How well do first-principles methods describe Cs2LiMn(CN)6 (Fm-3m)?

Volume. Measurements give 18.96 Å³/atom (diffraction). Calculations give 19.25 Å³/atom with PBE, 19.54 Å³/atom with SevenNet-0 (machine-learned potential) and 18.74 Å³/atom with r2SCAN.

Lattice constant a. Measurements give 10.667 Å (diffraction). Calculations give 10.72 Å with PBE.